DFT results

DFT (r2SCAN) predicts that a (0001)-oriented CaGaGe surface (No. 194) has a specific surface energy of 0.90 J m⁻².
DFT (r2SCAN) gives Lu2Sn2O7 (Fd-3m) a volume per atom of 12.5 Å³/atom.
DFT (r2SCAN) gives a (20-21)-oriented CaCu5-type LaCu5 surface an electron work function of 3.41 eV.
r2SCAN+U gives CuHgMn2O6 (P-1) a calculated band gap of 1.15 eV.
In the lab, P2Te2O9 (Cc) shows a volume of 13.21 Å³/atom (298 K, diffraction). hybrid DFT (HSE06) predicts that P2Te2O9 (Cc) has a volume per atom of 13.4 Å³/atom.
r2SCAN+U, from the elastic constants predicts that Sr2Co(SO3)3 (No. 2) has a polycrystalline longitudinal sound velocity of 4.63 km s⁻¹, a v_t (polycrystal) of 2.49 km s⁻¹ and an elastic Debye temperature of 337 K.
DFT (r2SCAN) gives ThOS (No. 129) a largest eigenvalue of κ_lat (r2SCAN, phonon BTE, T = 300 K) of 11.79 W/m-K.
rev-vdW-DF2 predicts that Te3Se (No. 12) has a volume per atom of 29.7 Å³/atom.
hybrid DFT (HSE06) gives NaSrInWO6 (No. 216) a magnetization M of 0.00 Bohr magnetons per atom.
In experiments on CaO (Fm-3m), the volume is 13.92 Å³/atom (298 K, diffraction). hybrid DFT (HSE06) gives CaO (No. 216) a volume per atom of 17.7 Å³/atom.
DFT (r2SCAN) gives ZnAl2 (No. 164) a r2SCAN Fermi-surface spread of the superconducting gap Δ_k, including any spin-orbit correction of 28 %, a clean-limit London penetration depth (r2SCAN, with any spin-orbit correction) of 21 nm, an intrinsic coherence length ξ_0 (r²SCAN, SOC-corrected where applicable) of 1465 nm, a λ_ep⟨(ħω)²⟩ in r²SCAN, including any correction for spin–orbit coupling of 308 meV² and an ω_log (r2SCAN, with any SOC correction) of 20.0 meV.
hybrid DFT (HSE06) predicts that AgMg2InS4 (No. 8) has a calculated band gap of 1.72 eV.
DFT (r2SCAN) predicts that MoFeB (No. 62) has a shear modulus of 166 GPa and a modulus of elasticity of 412 GPa.
DFT (r2SCAN) predicts that CoZn2 (No. 141) has a volume per atom of 12.7 Å³/atom.
DFT (r2SCAN) gives Mo5As4 (I4/m) a minimum over directions of the phonon-limited resistivity ρ at 300 K (r2SCAN, with SOC correction if any) of 24.40 μΩ-cm.
Boltzmann equation in r2SCAN predicts that M-fergusonite PrNbO4 has a fractional contribution of intermode tunnelling to κ_ph at T = 300 K from the phonon Boltzmann equation in r2SCAN of 11.34 %, a ratio of maximum to minimum directional lattice thermal conductivity at 300 K from the Boltzmann transport equation with the r2SCAN functional of 1.44, a lowest principal lattice thermal conductivity at 300 K from the phonon Boltzmann equation with r2SCAN force constants of 2.95 W/m-K, an average phonon broadening relative to mode frequency at 300 K from the BTE with the r2SCAN functional of 2.72 % and a lattice thermal conductivity (κ_xx + κ_yy + κ_zz)/3 at 300 K in r2SCAN of 3.62 W/m-K.
DFT (r2SCAN) predicts that Fe3GaSn2 (No. 191) has a shear modulus of 63 GPa and a modulus of elasticity of 157 GPa.
r2SCAN's bands fitted to HSE06's (with spin-orbit coupling) predicts that Ba2ZnAs2 (No. 72) has an electronic band gap used (HSE06 hybrid functional, spin-orbit effects included) of 1.14 eV.
Boltzmann equation in the hybrid HSE06 predicts that CaTa4O11 (No. 182) has a ratio of coherences' conductivity κ_C to total lattice thermal conductivity at 300 K (Boltzmann equation, HSE06) of 30.29 %, a lattice thermal conductivity anisotropy ratio κ_max/κ_min at 300 K (BTE, HSE06) of 1.64, a HSE06 lattice thermal conductivity along the least conductive direction at 300 K of 1.82 W/m-K, an average phonon linewidth-to-frequency ratio at 300 K from the Boltzmann transport equation with HSE06 of 4.24 % and an average lattice thermal conductivity at 300 K from the Boltzmann transport equation (HSE06) of 2.21 W/m-K.
r2SCAN+rVV10 predicts that the (001) facet of pavonite (AgBi3S5) (remark: may be polar) has a specific surface energy of 0.50 J m⁻².
In experiments on BN (F-43m), the formation enthalpy is -266.8 kJ/mol (cubic (c-BN), 298 K, fluorine combustion calorimetry). DFT (r2SCAN) predicts that c-BN has a formation energy from the elements of -1.30 eV/atom.
DFT (r2SCAN) predicts that Zr5Se4 (No. 87) has a formation energy from the elements of -1.28 eV/atom.
r2SCAN+rVV10 gives MgGa2SiN4 (No. 121) a volume per atom of 10.9 Å³/atom.
ensemble Monte Carlo (on r2SCAN's valleys corrected by HSE06, with an input set by hand) gives BaAl2Te4 (No. 125) (bands: hse06, direction: fastest, kelvin: 300, field: 100, length: 50, screening: 0.069) (remark: with an input chosen by hand) an average electron velocity over the first 50 nm at 100 kV/cm of 1.13 10⁷ cm/s and an electron drift mobility in the field direction from Monte Carlo simulation of 160 cm2/V·s.
r2SCAN+rVV10 predicts that KLiS (No. 194) has a crystal density of 1.93 g/cm^3, an energy above the convex hull of competing phases of 55 meV atom⁻¹ and a cohesion energy of 3.26 eV/atom.
DFT (r2SCAN) gives CuMgInTe3 (No. 8) a largest eigenvalue of κ_lat (r2SCAN, phonon BTE, T = 300 K) of 7.33 W/m-K.
phonons at Γ and the response to a field (r2SCAN+rVV10) predicts that NaBeAs (No. 194) has a static relative permittivity supplied to AMSET of 10.8 and an effective POP energy of 29 meV.
Boltzmann equation in r2SCAN gives CdGe2O5 (No. 2) a fractional contribution of intermode tunnelling to κ_ph at T = 300 K from the phonon Boltzmann equation in r2SCAN of 12.16 %, a ratio of the largest to the smallest principal lattice thermal conductivity at 300 K calculated with r2SCAN of 1.5, a minimum over directions of the r2SCAN lattice thermal conductivity (LTC) at 300 K of 3.24 W/m-K, a mean relative phonon linewidth at 300 K (r2SCAN) of 2.4 % and a r2SCAN BTE lattice thermal conductivity at 300 K, averaged over x, y and z of 3.97 W/m-K.
r2SCAN+rVV10 predicts that a (311)-oriented CuSc2Se4 surface (No. 227) has a specific surface energy of 0.74 J m⁻².
DFT (r2SCAN) gives a (001)-oriented Cs2Li3GaO4 surface (No. 72) a specific surface energy of 0.27 J m⁻².
Boltzmann equation in r2SCAN, with As's mass set to 112.4 predicts that ordered CdSn0.5Si0.5As2 (No. 82) (temperature: 300, mass of: As, mass: 112.4) has a wave-like tunneling fraction of the lattice thermal conductivity at 300 K from the Boltzmann transport equation in r2SCAN with the mass of one element altered of 1.23 %, a four-phonon scattering fraction for heat-carrying modes at 300 K from the Boltzmann transport equation with r2SCAN and an altered atomic mass for one element of 14.2 %, a Λ_50 at 300 K (phonon BTE, r2SCAN, mass of one element changed) of 178.5 nm, a lattice thermal conductivity along the a axis at 300 K from the Boltzmann transport equation in r2SCAN with the atomic mass of one element changed of 6.24 W/m-K, a b-direction κ_ph at 300 K from the Peierls–Boltzmann equation at the r²SCAN level, with one element assigned a different atomic mass of 6.24 W/m-K and a κ_ph ∥ c (300 K, phonon BTE, DFT-r2SCAN, modified mass for one element) of 5.49 W/m-K.
DFT (r2SCAN) predicts that a (100)-oriented NdZnGa3 surface (No. 119) has an electron work function of 4.10 eV.